{"compound": "NaB₁₅", "space_group": "Imma, #74", "method": "BLYP", "formation enthalpy [eV/atom]": -0.10}
{"compound": "willemite-type zinc orthogermanate", "method": "optB88-vdW", "formation enthalpy [eV/atom]": -1.72}
{"compound": "B2 ScRh", "space_group": "Pm-3m, #221", "observed": "formation enthalpy -189 kJ/mol, or -0.979 eV/atom", "method": "r²SCAN+D4", "formation enthalpy [eV/atom]": -1.07}
{"compound": "NaH", "space_group": "Fm-3m", "observed": "formation enthalpy -13.7 kcal/mol (rock-salt, 298 K)", "method": "vdW-DF2", "formation enthalpy [eV/atom]": -0.36}
{"compound": "pyrochlore La2Hf2O7", "space_group": "Fd-3m", "method": "HSEsol", "formation enthalpy [eV/atom]": -3.77}
{"compound": "MnP-type iridium monosilicide", "space_group": "Pnma, #62", "observed": "formation enthalpy -129 kJ/mol", "method": "PET-OMATPES (a learned potential that was trained on r²SCAN), at its own relaxed structure and not DFT's", "formation enthalpy [eV/atom]": -0.72}
{"compound": "paraelectric caesium dihydrogen phosphate", "observed": "formation enthalpy -374 kcal/mol (298 K)", "method": "revPBE+D3", "formation enthalpy [eV/atom]": -1.79}
{"compound": "hexagonal MnPtGa", "method": "DFT (PBEsol)", "formation enthalpy [eV/atom]": -0.39}
{"compound": "Ba₅(BO₃)₃F", "space_group": "Pnma, #62", "method": "BLYP", "formation enthalpy [eV/atom]": -3.03}
{"compound": "1T-zirconium disulphide", "space_group": "P-3m1, #164", "observed": "formation enthalpy -135.3 kcal/mol (298 K)", "method": "vdW-DF3-opt2", "formation enthalpy [eV/atom]": -1.64}
{"compound": "cubic perovskite barium iridium trioxide", "method": "DFT (r2SCAN)", "formation enthalpy [eV/atom]": -1.71}
{"compound": "gadolinium monosilicide (GdSi)", "space_group": "Pnma, #62", "method": "PET-OMat (a learned potential that was trained on PBE), at its own relaxed structure and not DFT's", "formation enthalpy [eV/atom]": -0.79}
{"compound": "trigonal trimagnesium dibismuthide", "observed": "formation enthalpy -36.5 kcal/mol", "method": "AM05", "formation enthalpy [eV/atom]": -0.20}
{"compound": "trirutile-type nickel tantalate", "method": "PBE+U", "formation enthalpy [eV/atom]": -2.78}
{"compound": "NaGe3P3", "space_group": "Pmc21", "method": "vdW-DF3-opt2", "formation enthalpy [eV/atom]": -0.18}
{"compound": "V4O7", "space_group": "P-1", "observed": "formation enthalpy -2657 kJ/mol (298 K)", "method": "DFT (LDA)", "formation enthalpy [eV/atom]": -2.68}